First-principles data

At the r²SCAN+SOC level, a substitutional silicon impurity at the aluminum site (next to 2 Al) in Y₃CuAl₃ (P1̄) (1 in every 12 substituted) shows a density of states within about 0.4 eV of the Fermi energy of 0.705 states/eV per atom.

At the PET-MAD-S 1.6 (machine-learned potential) level, Ge substituting for Sb (site 5 of 5) in In2Al6As3Sb5 (R3m) (1 in 15) shows an energy of substitution of 0.91 eV.

At the r2SCAN level, a substitutional ruthenium impurity at the iridium site in D019 WIr₃ (1 in every 18 substituted) shows a cell length a of 5.504 angstrom, a c-axis lattice parameter of 4.393 angstrom, an average distance from the dopant site to its 12 nearest neighbors of 2.723 angstrom and a volumetric strain based on volume per atom of -0.201 %.

At the PET-MAD-S 1.6 (machine-learned potential) level, Y₅ScSiSe₃S₂ (Cm) shows an E_form of -1.96 eV per atom.

According to PBEsol+D3(BJ), BaCa₂MgSe₄ (Cmcm) (remark: doubtful: it includes the strain energy of another functional's geometry) has an E_form of -1.81 eV per atom.

At the r2SCAN level, the NbWMo₃ (100) surface (I4mm) (film 6.3 angstroms in thickness) shows an electron work function of 3.94 eV.

At the r²SCAN+D3(BJ) level, Ca₄BiSb₃Se₈F₄ (I4mm) shows an E_mix (ref. CaBiSe₂F and CaSbSe₂F, both P4/nmm) of 2.637 meV per atom.

According to r2SCAN, a substitutional cadmium impurity at the magnesium site in MgHf₂C (P6₃/mmc) (1 in every 8 substituted) has a density of states within about 0.4 eV of the Fermi energy of 0.575 states/eV per atom.

At the HSE06 level, a film, in (010) orientation, of BaRh₂In₅ (slab thickness of about 8 Å, indexed in the ordered cell, In atoms nearest the surface replaced with Mg) shows an electron work function of 3.23 eV.

According to MACE-MPA-0 (machine-learned potential), Ti₃Ir₂NiSi₃ (P6̄2m) has a c44 of 82.64 GPa, a max. Γ phonon freq. (computed cell) of 319.8 cm-1, a Poisson's ratio from the Hill-averaged bulk and shear moduli of 0.317, a speed of sound (longitudinal, polycrystalline) of 5.539 km/s, a transverse wave speed c_T in a polycrystalline solid of 2.868 km/s and a Debye temperature from elastic constants of 396.7 K.

At the r2SCAN level, a substitutional palladium impurity at the silicon site in Co₂FeSi (Fm3̄m) (1 in every 8 substituted) (remark: doubtful: two programs disagree under PBEsol) shows a density of states within about 0.4 eV of the Fermi energy of 0.308 states/eV per atom.

At the r2SCAN level, Te substituting for Zn (6-fold site) in Zn2TiO4 (P4322) (1 in 8) shows an energy of substitution of 5.77 eV.

According to HSE06, cubic CaZrF₆ (Fm3̄m) has a V/N of 19.5 Å3/atom.

According to PBEsol, Pd4Ag2Hg (Immm) has a speed of sound (longitudinal, polycrystalline) of 4.195 km/s, a transverse wave speed c_T in a polycrystalline solid of 1.934 km/s and a Debye temperature from elastic constants of 258.6 K.

At the vdW-DF2 level, a film, in (110) orientation, of CaP₃ (approximately 11 Å thick, with Sb on the outermost P sites) shows an electron work function of 4.28 eV.

At the PET-OMat-S (machine-learned potential) level, the TiWCr₂N₂ (110) surface (P4mm) (film 6.2 angstroms in thickness) shows a specific surface energy of 1.67 J/m2.

At the HSEsol level, the Co₂ZnAl₃ (110) surface (P4/mmm) (film 8.1 angstroms in thickness) shows a net spin moment of 0.40 μB/atom.

According to r²SCAN+rVV10, the Ti₂Ni₃ (001) surface (Cmcm) (film 6.4 angstroms in thickness) (remark: doubtful: it includes the strain energy of another functional's geometry) has a specific surface energy of 2.28 J/m2.

At the HSE06 level, YAuSi (P31m) shows a density of states within about 0.4 eV of the Fermi energy of 0.134 states/eV per atom.

At the r2SCAN level, the Mg₂TiAu₃ (110) surface (P4/mmm) (film 6.7 angstroms in thickness) shows a calculated band-gap energy of 0.00 eV.

At the HSE06 level, the MgAu₂ZnAl (112̄0) surface (P3m1) (film 8.9 angstroms in thickness) shows an electron work function of 4.33 eV.

According to r2SCAN, C substituting for N in Zr3GaN2 (P63/mmc) (1 in 12) has a density of states within about 0.4 eV of the Fermi energy of 0.419 states/eV per atom.

According to r²SCAN+SOC, Y₄InSe₃ (I4/mmm) has a density of states within about 0.4 eV of the Fermi energy of 0.299 states/eV per atom.

At the HSE06 level, a film, in (010) orientation, of Ce₂Ru₂Al (thickness: approx. 10 Å) shows an electron work function of 2.50 eV.

According to LDA, a substitutional copper impurity at the rhodium site (next to 4 Ir and 8 Rh) in IrRh₆Zn (P4/mmm) (1 in every 24 substituted) has a density of states within about 0.4 eV of the Fermi energy of 1.045 states/eV per atom.

According to r²SCAN+rVV10, Ta₂RuCo₂Ni₃ (Amm2) has an E_form of -0.26 eV per atom.

At the mBEEF level, the (10-10) surface of La3AuAl3Si2 (P-62m) (6.2 Å film) (remark: doubtful: it includes the strain energy of another functional's geometry) shows a specific surface energy of 0.85 J/m2.

According to r²SCAN+D3(BJ)-ATM, a neutral Pd vacancy (site 3 of 7) in Pd13Sn2 (P-1) (30-atom cell) has a density of states within about 0.4 eV of the Fermi energy of 0.911 states/eV per atom.

At the SevenNet-l3i5 (machine-learned potential) level, delta-AuSn (P63/mmc) shows a V/N of 23.9 Å3/atom. Experimentally, it has a volume of 22.35 Å³/atom (diffraction).

At the PBEsol level, a substitutional palladium impurity at the nickel site in Ni₃In (Pm3̄m) (1 in every 24 substituted) shows a density of states within about 0.4 eV of the Fermi energy of 1.135 states/eV per atom, a spin polarisation near the Fermi level of -27.93 %, a total spin moment m_s of the cell of 5.552 μ_B and a largest on-site spin moment of 0.275 μ_B.

At the r²SCAN+rVV10 level, the (110) surface of HgZnTe2 (I-42d) (8.9 Å film) shows an ionisation energy of 5.28 eV.

At the PBEsol+DMFT level, a substitutional palladium impurity at the nickel site (site 2 of 4) in Pt₃Ni₄ (R3m) (Pd doping level: 25%) shows a largest local d moment surviving at long times in the paramagnet of 0.568 μ_B and a largest equal-time local magnetic moment of any d shell of 1.067 μ_B.